{"formula": "Hf₃TaC₄", "sg": "Pm3̄m, cubic", "xc": "PBEsol", "volume per atom [Å^3/atom]": 11.8}
{"formula": "SnGe₂Si", "sg": "Cm, monoclinic", "case": "Cm chemical order, 50% hetero-pairs", "xc": "PET-MAD-S 1.6 (machine-learned potential)", "volume per atom [Å^3/atom]": 25.0}
{"formula": "Eu₂SnO₄", "sg": "P4₂/ncm, tetragonal", "xc": "PBE+U", "volume per atom [Å^3/atom]": 15.4}
{"formula": "MgMnO₂", "sg": "C2/m, monoclinic", "xc": "r2SCAN", "volume per atom [Å^3/atom]": 10.0}
{"formula": "Ba₃V₂O₇", "sg": "I4/mmm, tetragonal", "xc": "PBE+U", "volume per atom [Å^3/atom]": 14.5}
{"formula": "NbWMo", "sg": "Fmm2, orthorhombic", "case": "under biaxial strain of +1.2% in the (001) plane", "xc": "PBEsol", "volume per atom [Å^3/atom]": 16.3}
{"formula": "tantala", "sg": "Pbam, orthorhombic", "measured": "Ta2O5 (Pmmm): volume = 12.73 Å³/atom (diffraction)", "xc": "vdW-DF2", "volume per atom [Å^3/atom]": 17.4}
{"formula": "SrCaRu2O6", "sg": "I-42m", "case": "+1% biaxial strain in the (001) plane", "xc": "PBE", "volume per atom [Å^3/atom]": 12.2}
{"formula": "diamond cubic silicon", "sg": "Fd3̄m, cubic", "measured": "volume = 20.02 Å³/atom (300 K, diffraction)", "xc": "PBE", "volume per atom [Å^3/atom]": 20.4}
{"formula": "As2Si3O9", "sg": "P63/m", "xc": "PBE+D3", "volume per atom [Å^3/atom]": 13.6}
{"formula": "CdSnO3", "sg": "C2/m", "case": "+1% biaxial strain in the (001) plane", "xc": "MACE-MPA-0 (machine-learned potential)", "volume per atom [Å^3/atom]": 14.6}
{"formula": "hcp ruthenium", "sg": "P6₃/mmc, hexagonal", "case": "under an applied pressure of 4 GPa", "measured": "Ru (P63/mmc) at ambient pressure: volume = 13.55 Å³/atom (diffraction)", "xc": "EAM (force field)", "volume per atom [Å^3/atom]": 13.5}
{"formula": "ZnSn₂O₅", "sg": "Cmcm, orthorhombic", "xc": "MACE-MPA-0 (machine-learned potential)", "volume per atom [Å^3/atom]": 13.5}
{"formula": "silica", "sg": "P6₄22, hexagonal", "case": "under uniaxial strain of +0.75% in the [11̄00] direction", "measured": "unstrained SiO2 (P6222): volume = 13.23 Å³/atom (diffraction)", "xc": "BKS (force field)", "volume per atom [Å^3/atom]": 13.8}
{"formula": "W₃TaS₂Se₆", "sg": "P3m1, trigonal", "xc": "GFN1-xTB (tight binding)", "volume per atom [Å^3/atom]": 18.2}
{"formula": "Hf₂TaS₅Se", "sg": "P3m1, trigonal", "case": "under uniaxial strain of +1% in the [11̄00] direction", "xc": "PBE+D3(BJ)", "volume per atom [Å^3/atom]": 21.0}